Simulation summary

Formula & Symmetry & Method & B_0 [GPa] & experimental value \\
\hline
Ni2PAs & P-6m2 & PET-OMat-S (machine-learned potential) & 150 & - \\
zincblende AlN & - & AM05 & 201 & AlN (wurtzite, P63mc): bulk modulus = 210 GPa (300 K) \\
Ga₂AlP₂As & P3m1, no. 156 & GFN1-xTB (tight binding) & 58 & - \\
Cs₂CdSeSO₆ & R3m, no. 160 & LDA & 51 & - \\
ordered Mo₀.₇₅W₀.₂₅Si₂ & Immm, no. 71 & PET-OMAD-S (machine-learned potential) & 205 & - \\
kesterite Ag₂ZnSiSe₄ & - & MACE-MPA-0 (machine-learned potential) & 49 & - \\
ordered Sb₂S₀.₅SeTe₁.₅ & Cm, no. 8 & PET-OMat-S+D3(BJ) (machine-learned potential) & 34 & - \\
bcc Au & - & r2SCAN & 153 & Au (fcc, Fm-3m): bulk modulus = 167 GPa (ultrasonic) \\